Simulation summary

the Mn-Sn compound Mn2Sn (I4/mmm) was studied in HSE06 (remark: doubtful: it relaxed to a cell whose proportions differ from the given one's by over 8%), where its lowest Γ-point phonon frequency excluding acoustic modes (imaginary reported as negative) equals 121.3 cm^-1. Within HSE06, ordered Sn0.5Si0.5SSe (C2) is found to have a calculated direct band gap of 2.876 eV. the Pd-Cu-Ag compound Pd3Cu2Ag (P-3m1) was studied in LDA, where its density of states within about 0.4 eV of the Fermi energy equals 0.990 states/eV per atom, its max. Γ phonon freq. (computed cell) equals 251.3 cm^-1 and its energy relative to the composition-weighted average of PdCu and PdAg in their Pm-3m forms equals 39.64 meV atom⁻¹. Within HSE06, GaAl3GeSb2Te (Cm) is found to have an average distance between Ga and its 4 nearest neighbours of 2.644 angstrom and an average distance between Al and its 4 nearest neighbours of 2.634 angstrom. Within r²SCAN+rVV10, ordered Cd0.6Mg0.4Se0.2Te0.8 (I-4m2) is found to have a calculated Eg of 1.59 eV. Within r²SCAN+D3(BJ), AlLaSb2S6 (R3m) is found to have a crystal density of 4.179 g/cc, a ⟨dNN⟩ of 2.645 angstrom, a unit-cell parameter a of 3.876 angstrom, a unit-cell edge length c of 55.12 angstrom and a La-site bond length averaged over the 6 nearest neighbours of 2.852 angstrom. rocksalt ZrS was studied in LDA, where its density of states within about 0.2 eV of the Fermi energy equals 0.695 states/eV per atom and its ⟨vF⟩ equals 7.968 10⁵ m/s. Within MACE-MPA-0 (machine-learned potential), the Hf-Sc-Cu compound HfScCu (P4/nmm) is found to have a compression modulus of 74 GPa. Within HSE06, LuAl2Ga2N5 (R3m) is found to have a calculated direct band gap of 3.380 eV. Within PBEsol on HSE06 bands with spin–orbit coupling, CsMgP (cesium magnesium phosphide) (P4/nmm) is found to have an electron mobility (directional average, 300 K) of 71.89 cm²/Vs, a μe,ab (300 K) of 90.23 cm²/Vs, a μe,∥c (300 K) of 35.21 cm²/Vs, a μh (300 K, directional average) of 13.28 cm²/Vs, a hole mobility within the (001) plane at room temperature of 19.39 cm²/Vs and a c-axis μp at room temperature of 1.049 cm²/Vs. Experiment gives Ag2CO3 (P21/m) a volume of 12.57 Å³/atom (diffraction). Within PBEsol, monoclinic Ag2CO3 is found to have a volume of 12.3 Å³/atom. MgScS2 (magnesium scandium sulfide) (R-3m) was studied in PET-OMAD-S (machine-learned potential), where its Voigt–Reuss–Hill shear modulus equals 49.82 GPa, its Young's modulus (Voigt–Reuss–Hill average) equals 125.6 GPa, its stiffness matrix element C11 equals 147.1 GPa, its stiffness matrix element C12 equals 52.32 GPa, its stiffness matrix element C13 equals 61.14 GPa and its stiffness matrix element C33 equals 145.1 GPa. Y2ZrP3 (I4/mmm) (-0.5% biaxial strain in the (001) plane) was studied in r2SCAN, where its volume equals 21.0 Å³/atom. ordered Nb2Te0.5Se0.5 (Imma) was studied in HISS (remark: doubtful: it includes the strain energy of another functional's geometry), where its energy relative to the composition-weighted average of Nb2Se and Nb2Te in their P4/nmm forms equals -3.175 meV atom⁻¹. Within HSE06, SnHg4Se3Te2 (R3m) is found to have a calculated Eg of 0.00 eV. Within MS-PBEl, the Ag-In compound AgIn (Amm2) (remark: doubtful: it includes the strain energy of another functional's geometry) is found to have a ΔHf of 0.00 eV per atom. BiCa4TeSBr (I-4m2) was studied in r²SCAN0, where its calculated Eg equals 2.78 eV. AgAlCl4 (silver aluminum chloride) (I-4) was studied in PBEsol, where its calculated direct band gap equals 3.744 eV. HgPbSe2 (mercury lead selenide) (P-4m2) (biaxially strained by +2% in the (110) plane) was studied in LDA (VWN) (remark: doubtful: the gap is so narrow that the bands may be crossed or inverted), where its calculated direct band gap equals 0.596 eV. Within PBEsol, Al4Se3Po2 (C2/m) is found to have a volume of 23.1 Å³/atom. PtLa2Si2Ge (Pmm2) was studied in rVV10, where its density of states within about 0.4 eV of the Fermi energy equals 0.518 states/eV per atom. TiCuB (titanium copper boride) (Cmcm) (biaxially strained by -0.75% in the (001) plane) was studied in MACE-MPA-0 (machine-learned potential), where its lowest Γ-point phonon frequency excluding acoustic modes (imaginary reported as negative) equals 141.0 cm^-1. Within AM05, AlB3N3P (R3m) is found to have a ΔHf of -0.65 eV per atom. Within PET-OMAD-S (machine-learned potential), scheelite ZrGeO4 is found to have a stiffness matrix element C44 of 73.63 GPa, a Poisson's ratio (Voigt–Reuss–Hill average) of 0.319, a longitudinal sound speed in the polycrystalline material of 7.452 km s⁻¹, a polycrystalline transverse sound velocity of 3.840 km s⁻¹ and a Debye temperature from elastic constants of 586.7 K. Measurements on BaN2 (C2/c) find a volume of 18.39 Å³/atom (295 K, diffraction). Within GAM, BaN2 (barium nitride) (C2/c) is found to have a volume of 19.7 Å³/atom. Within r2SCAN, L12 Ni3Cr (-1% [001] uniaxial strain) is found to have a crystal density of 8.645 g/cc, a ⟨dNN⟩ of 2.487 angstrom, a shortest Cr–X distance (X in the first shell) of 2.487 angstrom, a distance from Cr to its farthest first-shell neighbor of 2.504 angstrom and an average lateral strain of 0.394 %. Within PBEsol, CuRbCs4O2Te (P4/mmm) (keeping the Cs4RbCuO2Se lattice) (remark: doubtful) is found to have a total (electronic + ionic) dielectric constant of 10.1. Within optPBE-vdW, La2Rh (Fm-3m) (remark: without LO-TO splitting) is found to have an ω_max(Γ) of 103 cm^-1. Sr2Sb2O2S3 (C2/m) (biaxially strained by -1.2% in the (001) plane) was studied in PBEsol (remark: doubtful), where its average high-frequency dielectric constant equals 9.195 and its n_avg (long-wavelength limit, mean over directions) equals 3.032. In the lab, unstrained Pt3Mn (Cu3Au type, Pm-3m) shows a saturation moment per atom of 1.03 μB (77 K). L12 Pt3Mn (Pm-3m) (biaxially strained by +1% in the (111) plane) was studied in HSE06, where its total magnetic moment per atom equals 1.28 μ_B/atom. ordered InGa0.5Al0.5O3 (P-6m2) was studied in r2SCAN (remark: doubtful), where its reciprocal of the direction-averaged inverse hole effective mass equals 1.940 m_e. LaAl2C2 (lanthanum aluminum carbide) (P-3m1) was studied in PBEsol, where its electrical resistivity at 300 K equals 17.9 micro-ohm cm.